Computed values

In$_5$AlSb$_6$ (indium aluminum antimonide) [#156]
functional: PET-OMat-S (machine-learned potential)
volume: 35 A^3/atom

Ca-Mg-Pb compound CaMg$_2$Pb [#123]
functional: PET-MAD-S 1.6 (machine-learned potential)
remark: without LO-TO splitting
highest-frequency Γ mode without LO–TO splitting: 195 cm-1

Rb2Fe2Ta4O13 [C2/m]
functional: DFT (r2SCAN)
magnetic moment: 0.4 μB per atom

Pb$_2$YNbO$_6$ (lead yttrium niobium oxide) [#225]
functional: DFT (LDA)
remark: doubtful
hole effective mass (harmonic mean over directions): 0.754 m0

RuCoIr$_2$Si$_8$ (ruthenium cobalt iridium silicide) [#10]
functional: DFT-PBE
minimum first-shell coordination distance d$_{min}$ of Ru: 2.414 Å
distance from Ru to its farthest first-shell neighbor: 2.503 Å

rock-salt CdS [Fm-3m]
functional: rev-vdW-DF2
volume: 20 A^3/atom
expt.: CdS (F-43m): volume 24.81 Å³/atom (diffraction)

Ti-Ta-Ru compound Ti$_2$TaRu$_3$ [#123]
functional: DFT-PBEsol
ΔE$_f$: -0.6 eV atom⁻¹

t-Te
functional: CHGNet 0.3.0 (machine-learned potential)
remark: doubtful: it relaxed to a cell whose proportions differ from the given one's by over 8%
C44: 3.34 GPa
Poisson's ratio (Hill): 0.417
longitudinal sound velocity v$_l$ (polycrystalline): 2.078 km/s
S-wave velocity of the polycrystalline material: 0.783 km/s
θ$_D$ from the mean sound velocity: 78.48 K
expt.: C44 31 GPa, Poisson's ratio 0.33 (hexagonal), longitudinal speed of sound 2610 m/s, or 2.61 km/s, transverse speed of sound 1.41 km/s (polycrystal, 98% dense, ultrasonic pulse-echo), Debye temperature 153 K (low-temperature value)

Al$_4$Hf$_3$C$_6$ (aluminum hafnium carbide) [#166], -0.75% biaxial strain in the (0001) plane
functional: DFT-PBEsol
unit cell dimension a: 3.276 Å
unit-cell edge length c: 48.81 Å
density: 7.854 g/cm^3
mean NN distance: 2.099 Å
minimum first-shell coordination distance d$_{min}$ of Al: 1.921 Å
distance from Al to its farthest first-shell neighbor: 2.193 Å

NaBiZr$_2$O$_6$ (sodium bismuth zirconium oxide) [#146], -2% biaxial strain in the (10-10) plane
functional: DFT (r2SCAN)
unit-cell edge length c: 14.12 Å
density: 6.367 g/cm^3
mean NN distance: 2.105 Å
minimum first-shell coordination distance d$_{min}$ of Zr: 2.016 Å
distance from Zr to its farthest first-shell neighbor: 2.205 Å
relative change in the (10-10) interplanar spacing: 1.467 %

Mn$_3$CoNi$_2$P$_3$ (manganese cobalt nickel phosphide) [#38]
functional: PET-OMat-S (machine-learned potential)
ΔE$_f$: -0.6 eV atom⁻¹

RuAsP [#31], -1.5% uniaxial strain along [001]
functional: DFT-PBE
unit cell dimension a: 2.954 Å
unit-cell parameter b: 5.350 Å
unit-cell edge length c: 5.993 Å
density: 7.257 g/cm^3
mean NN distance: 2.346 Å
minimum first-shell coordination distance d$_{min}$ of Ru: 2.327 Å
expt.: unstrained RuAsP (loellingite, Pnnm): density 7.41 g/cm³ (298 K)